First-principles data

1. Ba2 Fe1 Hg1 O4 (space group #123): GGA-PBEsol average volume per atom 18.1 Å³/atom
2. calcite-type InBO3, biaxially strained by -4.5% in the (10-10) plane: PET-OMAD-S (machine-learned potential) average volume per atom 10.0 Å³/atom [expt.: unstrained InBO3 (R-3c): volume = 10.36 Å³/atom (296 K, diffraction)]
3. Al3 C4 Hf1 Zr1 (space group #187): GGA-PBEsol average volume per atom 11.7 Å³/atom
4. Bi5 Sb1 Te6 (space group #156): PBE+D3(BJ) average volume per atom 33.4 Å³/atom
5. Ge2 N2 O1 (space group #36), biaxially strained by -2.4% in the (100) plane: GGA-PBEsol average volume per atom 13.4 Å³/atom [expt.: unstrained Ge2 N2 O1 (Cmc21): volume = 13.68 Å³/atom (diffraction)]
6. Ge3 S1 Te2 (space group #164): GGA-PBE average volume per atom 24.6 Å³/atom
7. Ge1 S1 (space group #160), biaxially strained by +0.75% in the (0001) plane: LDA average volume per atom 19.0 Å³/atom [expt.: unstrained Ge1 S1 (Pnma): volume = 20.48 Å³/atom (diffraction)]
8. N3 Ti2 Zr1 (space group #164), uniaxial [0001] strain of -1.5%: PET-OMAD-S (machine-learned potential) average volume per atom 10.1 Å³/atom
9. S3 Se2 Zn5 (space group #160), uniaxial [1-100] strain of +2.4%: PET-OMat-S (machine-learned potential) average volume per atom 21.8 Å³/atom
10. N4 Nb3 Ru1 (space group #156), biaxially strained by +0.75% in the (0001) plane: MACE-MPA-0 (machine-learned potential) (remark: doubtful: it relaxed to a cell whose proportions differ from the given one's by over 8%) average volume per atom 11.4 Å³/atom
11. Si3Ge5 (space group P-43m): GFN1-xTB (tight binding) average volume per atom 23.4 Å³/atom
12. Li2 O4 Pb1 Pd1 (space group #119): SevenNet-0 (machine-learned potential) average volume per atom 11.4 Å³/atom
13. As1 In2 P1 (space group #156), biaxially strained by +1% in the (0001) plane: PET-OMat-S+D3(BJ) (machine-learned potential) average volume per atom 27.4 Å³/atom
14. Hf2 O8 Sn1 Ti1 (space group #71), uniaxial [010] strain of -0.75%: GGA-PBEsol average volume per atom 11.8 Å³/atom
15. Hf2 S3 Se1 (space group #156), biaxially strained by +3% in the (0001) plane: PET-OMAD-S+D3(BJ) (machine-learned potential) average volume per atom 21.7 Å³/atom
16. O2 Zr1 (space group #137), 6 GPa: r²SCAN average volume per atom 11.0 Å³/atom [expt.: O2 Zr1 (P42/nmc) at ambient pressure: volume = 11.16 Å³/atom (diffraction)]
17. NaAuC2N2 (space group R-3): r²SCAN average volume per atom 17.2 Å³/atom
18. Li3Ag5 (space group P3m1): PET-OMat-S (machine-learned potential) average volume per atom 17.3 Å³/atom
19. Ge1 O4 Si1 (space group #109), uniaxial [001] strain of +1.5%: GGA-PBEsol average volume per atom 8.7 Å³/atom
20. Bi1 S3 (space group #160): MACE-MPA-0 (machine-learned potential) average volume per atom 25.9 Å³/atom
21. Co1 Fe2 Ni1 (space group #166): GGA-PBEsol average volume per atom 10.8 Å³/atom
22. Ga2 S1 Se1 (space group #164), ordering with P-3m1 symmetry, 17% of pairs unlike: PBE+D3(BJ) average volume per atom 23.2 Å³/atom
23. Hf1 N8 Si5 (space group #166): r²SCAN average volume per atom 9.2 Å³/atom
24. BaSrCdO3 (space group Imm2): CHGNet 0.3.0 (machine-learned potential) average volume per atom 18.2 Å³/atom